{"compound": "HfTiN₂O", "space_group": "I4mm", "method": "PET-OMAD-S (machine-learned potential)", "remark": "without LO-TO splitting", "highest zone-center phonon [cm⁻¹]": 789}
{"compound": "RuO4", "space_group": "I-42m", "method": "PET-MAD-S 1.6+D3(BJ) (machine-learned potential)", "remark": "without LO-TO splitting", "highest zone-center phonon [cm⁻¹]": 965}
{"compound": "ScTiN", "space_group": "P6̄m2", "system": "lattice fixed to that of ScZrN", "method": "HSE12s", "remark": "without LO-TO splitting", "highest zone-center phonon [cm⁻¹]": 570}
{"compound": "LaVO₄ (lanthanum vanadate)", "space_group": "I4₁/a", "observed": "LaVO4 (P21/c): highest zone-centre phonon 882 cm⁻¹ (single crystal, polarized Raman)", "method": "r²SCAN", "remark": "without LO-TO splitting", "highest zone-center phonon [cm⁻¹]": 851}
{"compound": "GaAl₃BP₅", "space_group": "R3m", "system": "+2% (0001) biaxial strain", "method": "r²SCAN", "remark": "without LO-TO splitting", "highest zone-center phonon [cm⁻¹]": 725}
{"compound": "KVOBr₃Cl", "space_group": "P1", "system": "biaxially strained by +1.5% in the (001) plane, cell otherwise fixed", "method": "GGA-PBEsol", "remark": "without LO-TO splitting", "highest zone-center phonon [cm⁻¹]": 966}
{"compound": "P₃Cl", "space_group": "Cmc2₁", "method": "vdW-DF3-opt2", "remark": "without LO-TO splitting", "highest zone-center phonon [cm⁻¹]": 456}
{"compound": "ScSb₃Se₃Te₃", "space_group": "Pm", "method": "r2SCAN+rVV10", "remark": "without LO-TO splitting", "highest zone-center phonon [cm⁻¹]": 231}
{"compound": "2H delafossite silver aluminum oxide", "system": "-1.5% (112̄0) biaxial strain", "observed": "unstrained AgAlO2 (3-layer polytype, R-3m): highest zone-centre phonon 711 cm⁻¹ (powder, Raman)", "method": "r2SCAN+D3(BJ)", "remark": "without LO-TO splitting", "highest zone-center phonon [cm⁻¹]": 839}
{"compound": "PbCl₄ (lead(IV) chloride)", "space_group": "I4̄2m", "system": "P = 6 GPa", "method": "PBEsol+D3(BJ)", "remark": "without LO-TO splitting", "highest zone-center phonon [cm⁻¹]": 364}
{"compound": "ordered Ge₀.₇₅Si₀.₂₅", "space_group": "Pmma", "system": "biaxially strained by +3% in the (010) plane, cell otherwise fixed", "method": "PET-MAD-S 1.6 (machine-learned potential)", "remark": "without LO-TO splitting", "highest zone-center phonon [cm⁻¹]": 370}
{"compound": "B1 cadmium sulphide", "system": "biaxially strained by +1% in the (110) plane, cell otherwise fixed", "observed": "CdS (F-43m): highest zone-centre phonon 246 cm⁻¹ (film, 4.1 nm, 100 K, in situ resonant Raman)", "method": "DFT-LDA", "remark": "without LO-TO splitting", "highest zone-center phonon [cm⁻¹]": 137}
{"compound": "ZrGe (zirconium monogermanide)", "space_group": "Cmcm", "method": "DFT-LDA", "remark": "without LO-TO splitting", "highest zone-center phonon [cm⁻¹]": 259}
{"compound": "BiAuOSe", "space_group": "Cmme", "method": "GGA-PBEsol", "remark": "without LO-TO splitting", "highest zone-center phonon [cm⁻¹]": 392}
{"compound": "BaMg2Au", "space_group": "Cmcm", "method": "MACE-MPA-0 (machine-learned potential)", "remark": "without LO-TO splitting", "highest zone-center phonon [cm⁻¹]": 226}
{"compound": "Ba₄Ge₃O₁₀", "space_group": "I4/mmm", "system": "uniaxial [110] strain of -0.75%", "method": "GGA-PBEsol", "remark": "without LO-TO splitting", "highest zone-center phonon [cm⁻¹]": 586}